Compound	Space group	Case	Functional	Remark	Result	measured
CaRuBN	P4/nmm, #129	Ir on the Ru site, 25% Ir doping	DFT-PBEsol	-	electronic density of states near the Fermi level (within about 0.4 eV) 0.463 states/eV per atom	-
Sb2SeTe2	P-1	neutral Te vacancy (site 1 of 3), 30-atom cell	PBE0	doubtful	calculated width of the largest electronic gap close to EF 0.980 eV; calculated highest occupied to lowest unoccupied eigenvalue gap 0.980 eV	undoped Sb2SeTe2 (alloy, R-3m): band gap 0.24 eV (300 K, infrared transmission)
BaPdO3	P63mc	(11-20) surface, 8.5 Å film	DFT-r2SCAN	-	surface energy per unit area 0.83 J/m2	-
TaNb4Ge3	I4/mcm	(101) surface, 9.1 Å film	rev-vdW-DF2	-	vacuum work function 4.37 eV	-
Y2GaSi2	-	(100) film, about 8 Å thick (on the ordered crystal's own axes)	HISS	-	vacuum work function 3.66 eV	-
SrScIn	-	(100)-cut slab, roughly 7 angstroms thick, using the ordered phase's crystallographic axes	DFT-r2SCAN	-	vacuum work function 3.34 eV	-
ordered In0.25Al0.75P0.5As0.5	P-4m2, #115	Be on the Al site (next to 2 As and 2 P), 1 out of 12	DD-RSH-CAM	doubtful: differences from other cells or methods may come from unequal k-meshes, smearings or other settings	calculated width of the largest electronic gap close to EF 1.312 eV	-
ordered Hf0.5Zr1.5CN	Pmm2, #25	Ti on the Zr site (site 3 of 3), 1 out of 12	DFT-r2SCAN	-	substitution energy 0.37 eV	-
Ti2Ru	Cmcm, #63	-	DFT-r2SCAN	-	a 3.093 Å; b-axis lattice constant 13.30 Å; unit-cell parameter c 4.431 Å	-
Ag2CrGaF8	Cmmm, #65	(010) surface plane, 3.8 Å thick layer	HISS	-	highest spin moment of any atom 2.593 μ_B	-
LiScTi2O6	Pmc21, #26	-	DFT-PBEsol	-	formation energy per atom -3.17 eV per atom	-
CrRh3	Pm-3m, #221	Fe on the Cr site, 1 out of 8	DFT-r2SCAN	-	a 3.780 Å; average nearest-neighbor distance at the 12-coordinate dopant site 2.681 Å; atomic volume change ΔΩ/Ω0 -0.415 %	-
Al2SSe2	Imm2	-	DFT-HSE06	-	mean atomic volume 24.5 Å3/atom	-
TiNbAl	P63/mmc, #194	-	DFT-PBEsol	without LO-TO splitting	highest-frequency Γ mode without LO–TO splitting 362 cm⁻¹	-
SrFe2OS2	Pmmn, #59	Ga on the Fe site, 12.5% Ga doping	DFT-PBEsol	not the ground state	electronic density of states near the Fermi level (within about 0.4 eV) 0.545 states/eV per atom; spin polarization near EF -42.66 %; net spin magnetic moment per cell 26.43 μ_B; highest spin moment of any atom 3.054 μ_B	-
Cd2ZnTe3	Pm	I substituting for Te (site 5 of 6), 1 in 12	TASK	-	calculated width of the largest electronic gap close to EF 1.882 eV; calculated highest occupied to lowest unoccupied eigenvalue gap 0.000 eV	-
Ni5SiSe2	I4/mmm, #139	-	HSE06+D3(BJ)	-	calculated E_gap 0.00 eV	-
MoCr4	I4/m, #87	neutral Cr vacancy, 25-atom supercell	DFT-r2SCAN	-	mean outward NN displacement Δr around the defect -0.008 Å; maximum host-atom displacement 0.063 Å	-
Cu2Bi2HfO4S2	Fmmm	-	DFT-r2SCAN	-	ρ 8.917 g/cm3; average distance from each atom to its closest neighbor 2.297 Å; average distance from S to its 4 nearest neighbors 2.386 Å	-
Mn3Ga4	R-3m, #166	neutral Ga vacancy (11-fold site), 28-atom host supercell, Ga-rich regime	DFT (LDA)	doubtful: it includes the strain energy of another functional's geometry	defect formation enthalpy ΔHf 2.15 eV	-
ordered PbS0.2Se0.4Te0.4	I4mm, #107	(010) surface plane, 9.3 Å thick layer	HISS	-	IP 4.88 eV	-
K2AuAgO4	Amm2, #38	(010) surface plane, 10.7 Å thick layer	r2SCAN+D3(BJ)-ATM	-	calculated minimum direct band gap 0.956 eV	-
K2N2F	C2/m, #12	(010) surface plane, 5.7 Å thick layer	BLYP	-	surface energy per unit area 0.30 J/m2	-
La2Rh4InSn3	P-4m2, #115	neutral In-on-Sn antisite (5-fold site), relative to the pure elements, supercell of 30 atoms	PET-MAD-S 1.6 (machine-learned potential)	-	defect formation enthalpy ΔHf 0.63 eV	-